- trigonal In2Ga2PAs3 (space group P3m1): PET-MAD-S 1.6 (machine-learned potential) (remark: without LO-TO splitting) highest zone-center phonon 324 cm-1
- rhombohedral Hf3Bi2 (space group R-3m): DFT (PBEsol) (remark: without LO-TO splitting) highest zone-center phonon 162 cm-1
- cubic MgNbZn2 (space group Fm-3m): DFT (PBEsol) (remark: without LO-TO splitting) highest zone-center phonon 268 cm-1
- orthorhombic ordered ZnS0.75Se0.25 (space group Pmn21): PET-OMat-S (machine-learned potential) (remark: without LO-TO splitting) highest zone-center phonon 313 cm-1
- tetragonal CO2 (space group P42/mnm), at 4 GPa: PET-MAD-S 1.6+D3(BJ) (machine-learned potential) (remark: without LO-TO splitting) highest zone-center phonon 2309 cm-1 [experimental value: CO2 (alpha-CO2 (cubic), Pa-3): highest zone-centre phonon 2344 cm⁻¹ (film, 65 K, infrared transmission spectroscopy)]
- monoclinic ordered Mo0.375W0.625 (space group C2): DFT (PBEsol) (remark: without LO-TO splitting) highest zone-center phonon 268 cm-1
- tetragonal NiAl4Sn (space group P4/mmm): DFT (LDA) (remark: without LO-TO splitting) highest zone-center phonon 352 cm-1
- Ti2WNi (space group Fm-3m), +1.5% uniaxial strain along [001], other dimensions held: EAM (force field) (remark: without LO-TO splitting) highest zone-center phonon 243 cm-1